Simulation summary

According to SevenNet-0 (machine-learned potential), Mo2WCo5Ni4 [Pmm2] has a cell volume per atom of 11.8 Å³/atom.
According to r²SCAN, Zn2Si2PSb2As [C2] (+3% biaxial strain in the (001) plane) has a cell volume per atom of 24.6 Å³/atom.
At the r²SCAN level, Lu3AlTe6 [R-3] shows a cell volume per atom of 31.4 Å³/atom.
At the rVV10 level, Nb2SSeTe2 [P3m1] shows a cell volume per atom of 24.9 Å³/atom.
According to HSE, Ag2HfS2Se [C2/m] (-1% uniaxial strain along [010]) has a cell volume per atom of 23.1 Å³/atom.
At the PET-OMat-S (machine-learned potential) level, Cu5Ni [P4/mmm] shows a cell volume per atom of 11.6 Å³/atom.
At the PET-OMat-S (machine-learned potential) level, Cu3As2O8 [P-1] ([100] axis strained uniaxially by -2.25%) (remark: not the ground state) shows a cell volume per atom of 12.7 Å³/atom. Experiment gives unstrained Cu3As2O8 (P21/c) a volume of 11.89 Å³/atom (diffraction).
According to HSE, CuNiPt2 [P-1] (remark: doubtful) has a cell volume per atom of 13.8 Å³/atom.